[DFT-r2SCAN] NaPd in P6_3/mmc, hexagonal: bulk elastic modulus = 53 GPa
[G0W0 from HSE06] Br2Cl2Ni in P-3m1, trigonal, start: HSE06: QP energy gap E_g from HSE06-based G0W0 = 2.50 eV, minimum spin-conserving direct band gap (HSE06+G0W0) = 2.74 eV, CBM exchange splitting (G0W0, HSE06 starting point) = 0.95 eV, valence band edge spin splitting (HSE06+G0W0) = 0.00 eV
[r2SCAN+rVV10] CdPd2Te3 in P-3m1: V/N = 24.2 Å³ per atom
[DFT-r2SCAN] AsCoCr in P-62m, hexagonal: total magnetic moment per atom = 1.42 μ_B/atom
[DFT-PBE] Ir2Ti in Pnma, orthorhombic: heat of formation = -0.72 eV atom⁻¹
[DFT-r2SCAN] CaRb2Si4 in P2_1/m, monoclinic: heat of formation = -0.23 eV atom⁻¹
[DFT-r2SCAN] CrOSe2Y in C2/m, monoclinic (remark: the magnetic order is undecided): site magnetic moment (max.) = 2.88 μB, μ_0M = 0.00 T, absolute spin polarisation at the Fermi level = 0.0 %, ferromagnetic stabilization energy relative to the lowest competing magnetic order = -1 meV per magnetic atom
[r2SCANh] Cs2GeHgO4 in I-4, tetragonal: computed band gap = 2.94 eV
[r2SCANh] LiLu2TaO6 in R3: computed band gap = 5.87 eV
[DFT-r2SCAN] NiPd3 in R-3m: site magnetic moment (max.) = 1.14 μB, μ_0M = 0.39 T, absolute spin polarisation at the Fermi level = 41 %, ferromagnetic stabilization energy relative to the lowest competing magnetic order = 8 meV per magnetic atom
[DFT-r2SCAN] As3Mn3Ni2Pt in I-4m2, tetragonal: site magnetic moment (max.) = 3.82 μB, μ_0M = 1.00 T, absolute spin polarisation at the Fermi level = 68 %, ferromagnetic stabilization energy relative to the lowest competing magnetic order = 47 meV per magnetic atom
[r2SCAN+U] V2O3 in C2/c: site magnetic moment (max.) = 1.46 μB, μ_0M = 0.00 T, ferromagnetic stabilization energy relative to the lowest competing magnetic order = -28 meV per magnetic atom [measured: ordered moment = 1.2 μB (monoclinic, for V, low-temperature insulating phase)]
[DFT-r2SCAN] B1 cesium hydride: V/N = 32.5 Å³ per atom [measured: volume = 32.40 Å³/atom (diffraction)]
[DFT-r2SCAN] SrCaZn4 in Imm2: heat of formation = -0.28 eV atom⁻¹
[DFT-HSE06] Tl2MgSnS4 in I-42m: computed minimum direct band gap = 1.36 eV
[DFT-PBE] BaZn2P2 in P-3m1: computed band gap = 0.60 eV
[DFT-PBE] magnesium stannide in P-62m, hexagonal: ρ_calc = 3.88 g/cm3, atomisation energy per atom = 2.17 eV atom⁻¹, DOS at the Fermi level = 0.37 per eV per atom [measured: Mg2Sn (Fm-3m): density = 3.6 g/cm³ (300 K)]
[DFT-HSE06] K2NiF4-type F4FeK2: site magnetic moment (max.) = 3.44 μB, μ_0M = 0.00 T, ferromagnetic stabilization energy relative to the lowest competing magnetic order = -29 meV per magnetic atom
[DFT-PBE] β-tridymite-type beryllium fluoride: total magnetic moment per atom = 0.00 μ_B/atom
[DFT-HSE06] As2S3 in R3c: computed band gap = 2.19 eV [measured: As2S3 (amorphous): optical gap = 2.4 eV (298 K, Tauc gap, approximate, optical absorption)]
[DFT-HSE06] cubic cesium perchlorate: V/N = 21.7 Å³ per atom [measured: volume = 21.01 Å³/atom (diffraction)]
[DFT-r2SCAN] Ca2Co3MnSi4 in C222, orthorhombic: modulus of rigidity = 78 GPa, Young's modulus of elasticity = 189 GPa
[DFT-r2SCAN] GeNi2PSr in P4/nmm, tetragonal: formation energy ΔE_cp relative to the most competing phases = 26 meV per atom, DOS at the Fermi level = 0.60 per eV per atom
[DFT-PBE] I4KNi in P-1, triclinic: V/N = 37.6 Å³ per atom
[r2SCAN+rVV10] Li9La2Ge4 in C2/m, no spin: ρ_calc = 3.64 g/cm3, atomisation energy per atom = 3.02 eV atom⁻¹, DOS at the Fermi level = 0.281 per eV per atom
[DFT-PBEsol] FeLa2LiO6 in R-3, rhombohedral: bandwidth W of the frontier d manifold = 0.91 eV, largest transfer integral within the frontier d-band manifold = 0.081 eV, spread of the on-site energies of the frontier d orbitals = 0.00 eV
[r2SCAN+D4] GeH6Si in R3m, rhombohedral: total magnetic moment per atom = 0.00 μ_B/atom
[DFT-r2SCAN] TaNiB in Cmcm: ρ_calc = 12.63 g/cm3, formation energy ΔE_cp relative to the most competing phases = 2 meV per atom, atomisation energy per atom = 6.91 eV atom⁻¹, DOS at the Fermi level = 0.33 per eV per atom
[DFT-PBE] CrNa3O8 in P2, monoclinic: site magnetic moment (max.) = 0.45 μB, μ_0M = 0.18 T, absolute spin polarisation at the Fermi level = 100 %, ferromagnetic stabilization energy relative to the lowest competing magnetic order = 0.0 meV per magnetic atom
[r2SCAN+rVV10] EuO6S2Sr in Pm, monoclinic: ρ_calc = 4.83 g/cm3, formation energy ΔE_cp relative to the most competing phases = 88 meV per atom, atomisation energy per atom = 5.14 eV atom⁻¹
[DFT-r2SCAN] BaCdZn in Imm2, orthorhombic: total magnetic moment per atom = 0.00 μ_B/atom
[r2SCAN+rVV10] Hg2SeTe in R3m, rhombohedral: heat of formation = -0.18 eV atom⁻¹